Compound, Symmetry, Case, Method, Remark, Result, measured
Bi2 S2 Se1, "Pnma, #62", (301) slab, r²SCAN+rVV10, -, surface energy γ 0.38 J m-2, -
Ba2BiSbO6, R-3, -, r²SCAN+rVV10, -, volume per atom 15.6 Å³/atom, volume 15.66 Å³/atom (diffraction)
Cs8 Ge7 Se32 Sm8 Ti1, "P1, #1", -, HSEsol, 4f moments left out, net spin moment 0.00 μB per atom, -
Cu2 Ge1 Hf1, "P6₃/mmc, #194", -, r2SCAN meta-GGA, -, volume per atom 14.9 Å³/atom, -
O8 Se1 Te3, "P1̄, #2", (001) slab, band alignment in G0W0 (on r²SCAN's bands), -, G0W0 ionization potential of the most stable surface 7.31 eV; EA (G0W0) 2.88 eV, -
Al4 Ga2 O9, "P3̄c1, #165", -, DD-r²SCANH with spin-orbit coupling, -, computed bandgap 8.38 eV, -
B2 S4 Sr1, "P2₁/c, #14", -, HSE06 hybrid DFT, -, net spin moment 0.00 μB per atom, -
La2Si2O7, C2/m, -, r²SCAN+rVV10, -, net spin moment 0.00 μB per atom, -
Ac1 Al1 O3, "Pm3̄m, #221", -, r²SCAN+rVV10, -, electron density-of-states effective mass 0.71 m_e; hole density-of-states effective mass 6.68 m_e; minimum energy separation to the next conduction band for states near the CBM 0.00 eV; smallest principal value of the conduction-band effective mass tensor 0.45 m_e; largest principal value of the conduction-band effective mass tensor 0.45 m_e; absolute CBM offset between spin channels 0.00 eV, -
Dy3 Se2 Te1, "P3̄m1, #164", -, r²SCAN+rVV10, -, mass per unit volume 8.58 g/cm3; DOS(EF) 0.474 per eV per atom, -
serpentine Ni₃Ge₂O₅(OH)₄, "P31m, #157", -, r²SCAN+U+rVV10, the magnetic order is undecided, largest local moment 1.71 μ_B; magnetization 0.38 T; energy of the lowest non-ferromagnetic order relative to the ferromagnetic state 0.0 meV per magnetic atom, -
C1 Pt1 Ti3, "Cmcm, #63", (011) slab, r2SCAN meta-GGA, -, vacuum work function 3.95 eV, -